| Compound | System | Theory | Density of electronic states g(E) within roughly 0.2 eV on either side of the Fermi level [states/eV per atom] | Mean carrier speed at the Fermi energy [10⁵ m/s] | Direction-averaged Drude plasma frequency [eV] | Orientationally averaged ρλ figure of merit [10⁻¹⁶ Ω m²] | Strain-induced change in total energy [meV/atom] | Uniaxial tensile stress (negative in compression) [GPa] | expt. |
|---|---|---|---|---|---|---|---|---|---|
| cubic tantalum carbide | uniaxial strain ε = +1.5% along [110] | DFT-PBEsol | 0.312 | 9.478 | 8.259 | 6.975 | 3.444 | 6.905 | unstrained TaC (Fm-3m): plasma energy = 7.9 eV (fit to optical phase data) |